Simulation summary

alpha-BiB3O6 (C2), Sn_B defect (3-fold site), 1-in-12 replacement by r²SCAN => lattice constant a 6.867 Å, lattice constant b 5.582 Å, lattice constant c 6.604 Å, mean distance from the doped site to its 3 nearest neighbours 2.009 Å, change in volume per atom 6.155 %
orthorhombic ordered W0.5Mo0.5N (Pmm2) by PBEsol => lattice constant a 2.846 Å, lattice constant b 2.851 Å, lattice constant c 4.941 Å
monoclinic PtSSe (C2/m), Sb_Pt defect (next to 2 S and 4 Se), 8.33% Sb-doped by PBE+D3(BJ) => lattice constant a 11.73 Å, lattice constant b 3.668 Å, lattice constant c 6.355 Å, mean distance from the doped site to its 6 nearest neighbours 2.626 Å, change in volume per atom 2.952 %
Pt4GeSi (C2/m), Zn substituting for Si, 1 in 4 by PBE => lattice constant a 7.126 Å, lattice constant b 4.113 Å, lattice constant c 7.134 Å, mean distance from the doped site to its 8 nearest neighbours 2.555 Å, change in volume per atom 0.033 %
tetragonal AgCuIn4 (I422) by PBEsol => lattice constant a 6.774 Å, lattice constant c 5.347 Å
ZnSnN2 (R3m), Al substituting for Sn, 1 in 7 by PBE => lattice constant a 3.378 Å, lattice constant c 16.56 Å, mean distance from the doped site to its 4 nearest neighbours 1.932 Å, change in volume per atom -3.160 %
rhombohedral ordered ScGa0.5Al0.5O3 (R3), Pb_Sc defect (site 1 of 2), 1-in-8 replacement by PBEsol => lattice constant a 5.157 Å, lattice constant c 13.75 Å, mean distance from the doped site to its 6 nearest neighbours 2.326 Å, change in volume per atom 1.952 %
hexagonal TaSiC2 (P63mc), Al_Si defect, 1-in-8 replacement by PBE => lattice constant a 3.253 Å, lattice constant c 10.98 Å, mean distance from the doped site to its 4 nearest neighbours 2.042 Å, change in volume per atom 0.834 %
monoclinic ordered Mg0.875Zn0.125O (C2/m) by PBE => lattice constant a 19.74 Å, lattice constant b 3.013 Å, lattice constant c 5.215 Å
rocksalt NaCl by PBE => lattice constant a 5.708 Å, density 2.087 g/cm³, mean distance to the nearest neighbour 2.854 Å, mean distance from Na to its 6 nearest neighbours 2.854 Å [measured: a = 5.64 Å (298 K), density 2.16 g/cm³ (face-centred cubic)]
γ-Si3N4 by PBE => lattice constant a 7.787 Å [measured: a = 7.738 Å (cubic spinel (gamma), powder, quoted from earlier experiment)]
hexagonal Cd2Mn3O8 (P63mc) by PBE => lattice constant a 5.902 Å, lattice constant c 10.36 Å
orthorhombic SnSi2CGe2 (Imm2) by PBE => lattice constant a 3.676 Å, lattice constant b 3.880 Å, lattice constant c 16.64 Å, density 4.646 g/cm³, mean distance to the nearest neighbour 2.256 Å, shortest distance between two atoms 2.061 Å
orthorhombic In5Sb4Bi (Imm2) by PBEsol => lattice constant a 4.658 Å, lattice constant b 23.20 Å, lattice constant c 6.536 Å
monoclinic TaNbO5 (P21/m), vanadium-for-tantalum substitution, 1-in-4 replacement by PBEsol => lattice constant a 3.830 Å, lattice constant b 7.588 Å, lattice constant c 6.848 Å, mean distance from the doped site to its 6 nearest neighbours 1.951 Å, change in volume per atom -1.879 %
tetragonal Si2CGe (P-4m2), Bi_Ge defect, 1-in-8 replacement by PBEsol => lattice constant a 3.438 Å, lattice constant c 10.37 Å, mean distance from the doped site to its 4 nearest neighbours 2.697 Å, change in volume per atom 1.412 %
rhombohedral ordered Ga0.875Al0.125P0.25As0.75 (R3) by PBEsol => lattice constant a 9.698 Å, lattice constant c 11.89 Å
monoclinic HfZrTiN3 (C2), C_N defect (site 2 of 3), 1-in-15 replacement by PBE => lattice constant a 5.504 Å, lattice constant b 9.510 Å, lattice constant c 3.174 Å, mean distance from the doped site to its 6 nearest neighbours 2.220 Å, change in volume per atom 0.467 %
Heusler ScCu2In (Fm-3m) by PBEsol => lattice constant a 6.317 Å [measured: a = 6.362 Å (MnCu2Al type)]
orthorhombic ordered WGe0.25Si1.75 (Amm2), As_Si defect (site 3 of 5), 1-in-14 replacement by PBE => lattice constant a 3.256 Å, lattice constant b 6.515 Å, lattice constant c 15.91 Å, mean distance from the doped site to its 10 nearest neighbours 2.693 Å, change in volume per atom 1.041 %
cubic Cs2ScTlCl6 (Fm-3m) by PBEsol => lattice constant a 10.93 Å, density 3.708 g/cm³, mean distance to the nearest neighbour 2.800 Å, mean distance from Cs to its 12 nearest neighbours 3.872 Å
rhombohedral ordered CdSe0.25Te0.75 (R3m) by PBEsol => lattice constant a 4.523 Å, lattice constant c 44.25 Å
trigonal ordered Al2P0.5Sb0.5Bi (P3m1) by r²SCAN => lattice constant a 4.290 Å, lattice constant c 14.19 Å
cubic Zr4Co7Ge6 (Im-3m) by PBE => lattice constant a 7.881 Å